| Compound | Symmetry | System | Theory | Remark | Result | observed |
|---|---|---|---|---|---|---|
| ZnSnF6 | R-3 | - | r²SCAN | without LO-TO splitting | ω_max(Γ) 617 cm⁻¹ | - |
| marcasite-type ruthenium dinitride | - | - | r²SCAN | - | softest optical mode frequency at q = 0 (negative if unstable) 185.1 cm⁻¹ | - |
| monoclinic arsenic(III) selenide | P2_1/c | ε_[001] = -2%, uniaxial | r2SCAN+D3(BJ) | - | atomic volume 26.1 Å³/atom | unstrained As2Se3 (P21/c): volume 25.93 Å³/atom (diffraction) |
| Cd4S2SeTe | I-42m | - | r²SCAN | - | a-axis length 6.118 angstrom; unit cell dimension c 12.19 angstrom; density ρ 5.246 g/cm³; average nearest-neighbor distance 2.612 angstrom | - |
| Ta3VN2 | P3m1 | - | HSE06 | doubtful: it includes the strain energy of another functional's geometry | E_f -0.90 eV/atom | - |
| Pd3RhCo6 | Amm2 | - | BEEF-vdW | - | net spin moment 1.22 μ_B/atom | - |
| Nb2Ru | P4/mmm | - | optB86b-vdW | - | atomic volume 16.4 Å³/atom | - |
| Zn3InGaO6 | R3m | - | r²SCAN | - | E_f -1.79 eV/atom | - |
| Mg2CdSc6In3 | C2/m | - | PET-OMat-S (machine-learned potential) | - | GH 29.55 GPa; Hill-averaged Young's modulus 76.19 GPa; highest Γ-point phonon frequency of the simulation cell 273.3 cm⁻¹; Poisson's ratio (Voigt–Reuss–Hill average) 0.289; vL (polycrystal) 4.575 km/s; aggregate shear-wave velocity VS 2.491 km/s | - |
| CoNi3V2Si6 | Fmm2 | - | MVS | - | D(E) averaged from about 0.4 eV below to about 0.4 eV above EF 0.515 states/eV per atom | - |
| CrRh2Sn | I4/mmm | ε_[110] = -1%, uniaxial | r²SCAN | - | atomic volume 15.1 Å³/atom | - |
| Ca4PdPtAu2P4 | Imm2 | - | r²SCAN | - | atomic volume 20.4 Å³/atom | - |